Computed values

LaZnSbS (space group P4/nmm), -3% biaxial strain in the (100) plane by r2SCAN meta-GGA => volume 25.1 Å³/atom
B2 nickel monoaluminide, at 4.5 GPa by DFT-LDA (remark: without LO-TO splitting) => highest zone-center phonon frequency 323 cm-1
Mg2AuAgZn2 (space group P-6m2) by SevenNet-l3i5 (machine-learned potential) => shear modulus (Hill average) 10.35 GPa, Young's modulus (Hill average) 29.49 GPa, elastic constant C11 116.4 GPa, elastic constant C12 94.49 GPa, elastic constant C13 43.41 GPa, elastic constant C33 61.04 GPa
anti-Ruddlesden-Popper Sr4P2O, +4.5% biaxial strain in the (001) plane by PET-OMAD-S (machine-learned potential) => energy relative to the unstrained cell 34.93 meV/atom, mean in-plane stress, positive in tension 4.389 GPa
Cu8Sb3As (space group P4mm) by r2SCAN meta-GGA (remark: doubtful: it includes the strain energy of another functional's geometry) => formation energy 0.03 eV/atom
Hg4Sn2S4TeSe (space group Amm2, No. 38) by PET-OMAD-S (machine-learned potential) => shear modulus (Hill average) 19.60 GPa, Young's modulus (Hill average) 52.84 GPa, Poisson's ratio (Hill average) 0.348, longitudinal speed of sound in a polycrystal 3.189 km/s, transverse speed of sound in a polycrystal 1.539 km/s, elastic Debye temperature 181.2 K
FeMn2Ni (space group P4/mmm, No. 123), on the lattice of FePt2Ni by DFT-LDA => mean distance to the nearest neighbour 2.609 Å, mean distance from the Mn site to its 12 nearest neighbours 2.632 Å
InNbS4 (space group P-6m2, No. 187), +2.4% biaxial strain in the (0001) plane by PBE+D3(BJ) => strain normal to the (0001) plane -5.047 %
ordered Zr0.5Ti0.5O2 (space group P-4m2, No. 115) by MACE-MPA-0 (machine-learned potential) => formation energy -3.22 eV/atom; vs measured: ZrTiO4 (alloy, Pbcn): formation enthalpy = -2024 kJ/mol (298 K, oxide-melt solution calorimetry)
IrCo2Al6 (space group P4/mmm), at 4 GPa by DFT (PBEsol) => density of states within about 0.2 eV of the Fermi level 0.432 states/eV per atom
Cd4N (space group Pm-3m, No. 221) by DFT-LDA => calculated band gap 0.00 eV
ThSbS (space group P4/nmm, No. 129) by r2SCAN+SOC => volume 25.2 Å³/atom
CuZnPb2O6 (space group R3, No. 146) by r2SCAN meta-GGA (remark: doubtful) => density of states within about 0.2 eV of the Fermi level 0.313 states/eV per atom, largest spin moment on one atom 0.708 μB
mercuric sulfide (space group P3121, No. 152), at 2 GPa by DFT (PBEsol) => density of states within about 0.2 eV of the Fermi level 0.390 states/eV per atom
InGa3Al2P6 (space group Cm, No. 8) by PET-OMAD-S (machine-learned potential) => shear modulus (Hill average) 39.91 GPa, Young's modulus (Hill average) 102.1 GPa, Poisson's ratio (Hill average) 0.279, Vickers hardness (empirical estimate) 6.026 GPa, longitudinal speed of sound in a polycrystal 5.932 km/s, transverse speed of sound in a polycrystal 3.282 km/s
ZB gallium(III) arsenide, -3% uniaxial strain along [111] by PBE+D3(BJ) => volume 23.0 Å³/atom; vs measured: unstrained GaAs (F-43m): volume = 22.59 Å³/atom (diffraction)